First-principles data

DFT-r2SCAN gives a Bi substitutional on Ca in pyrochlore calcium pyroniobate (1 of 8 replaced) a lattice constant a of 10.46 Å, a mean distance from the doped site to its 2 nearest neighbours of 2.274 Å and a change in volume per atom of 0.601 %.
DFT-PBEsol gives the (010) surface of CdZn3S3Te (Cm) (5.9 Å film) a surface energy of 0.29 J/m².
PBEsol+DMFT gives Zr2NiSi2 (#12) a largest lasting moment of a d shell in the paramagnet of 0.036 μB, a largest instantaneous moment of a d shell of 0.995 μB and a mass enhancement of the quasiparticles of 1.053.
PET-OMAD-S+D3(BJ) (machine-learned potential) predicts that KNa2Au3AsP (R3m) has a shear modulus (Hill average) of 17.39 GPa, a Young's modulus (Hill average) of 45.84 GPa, a highest zone-centre vibration of the computed cell of 351.3 cm⁻¹, an energy of mixing from KNa2Au3As2 and KNa2Au3P2 in the R-3m structure of 0.940 meV/atom, a Poisson's ratio (Hill average) of 0.318 and a longitudinal speed of sound in a polycrystal of 2.940 km/s.
HSE12s predicts that Sc6Si2C(111) (#225) (film 20.0 angstroms in thickness) has a computed band gap of 0.00 eV.
DFT-PBEsol gives Ti3Ta3GeSi2 (#189) an elastic Debye temperature of 412.8 K.
DFT-HSE06 gives the (110) surface of LaTaO4 (Cmc21) (11.4 Å film) a computed band gap of 5.60 eV.
optB88-vdW gives Se substituting for Br in HfVBr6 (P-31m) (1 in 18) a net spin moment of the cell of 8 μB and a largest spin moment on one atom of 2.554 μB.
DFT-PBEsol predicts that NbW2Mo4 (#107) has a density of states within about 0.2 eV of the Fermi level of 0.426 states/eV per atom.
DFT-r2SCAN predicts that the (110) surface of Sc2SiSe (Cmcm) (7.6 Å film) has a surface energy of 1.56 J/m².
r²SCAN+rVV10 gives a Ta substitutional on Nb (site 2 of 2) in Nb2MoSe4Te2 (#156) (12.5% Ta doping) (remark: doubtful: a missing or small moment may come from starting with too little spin, or none) a spin polarisation near the Fermi level of -3.06 %, a net spin moment of the cell of 0.724 μB and a largest spin moment on one atom of 0.140 μB.
DFT-r2SCAN gives a P substitutional on Sn in zinc tin antimonide (#122) (1 of 8 replaced) (remark: doubtful) a substitution energy of 1.11 eV.
r²SCAN+SOC predicts that Sc3Se2S(001) (#71) (film 11.4 angstroms in thickness) has a work function of 3.09 eV.
DFT (LDA) predicts that PbZnTe2 (#160) has a mean electron mass of 0.19 electron masses.
MACE-MPA-0+D3(BJ) (machine-learned potential) gives a neutral As-on-In antisite defect (site 8 of 8) in ordered InP0.125As0.375Sb0.5 (#6) (supercell size: 32 atoms, reference: pure elements) a defect formation energy of 1.19 eV.
PET-OMat-S (machine-learned potential) predicts that Ti2NbIn (#63) has an energy of formation of -0.16 eV per atom.
MACE-MPA-0 (machine-learned potential) gives the (001) surface of PtPd8Sn2 (Immm) (17.8 Å film) a surface energy of 1.30 J/m².
SOGGA gives ytterbium vanadate(100) (#141) (film 10.5 angstroms in thickness) (remark: 4f levels left out; 4f moments left out) a largest spin moment on one atom of 0.000 μB.
optB88-vdW gives a Bi substitutional on Ni in HfNi2Si2 (#139) (25% Bi doping) a density of states within about 0.4 eV of the Fermi level of 0.470 states/eV per atom.
DFT-r2SCAN predicts that the (010) surface of MnFe3Co2 (Cmmm) (11.9 Å film) has a net moment of 2.53 μB per atom.
B3LYP gives Cd2Zn4S5Te (P3) a computed band gap of 2.87 eV.
DFT (LDA) gives a neutral H interstitial in Ge9C (Cm) (30-atom cell, Ge-rich) (remark: doubtful: it includes the strain energy of another functional's geometry) a defect formation energy of -1.02 eV.
DFT-PBEsol predicts that Cs2MgCl4 (I4/mmm) has a volume of 30.4 Å³ per atom. Experiment gives Cs2MgCl4 (Pnma) a volume of 34.72 Å³/atom (diffraction).
DFT-HSE06 predicts that Zr5FePt2(100) (#55) (film 7.2 angstroms in thickness) has a work function of 3.04 eV.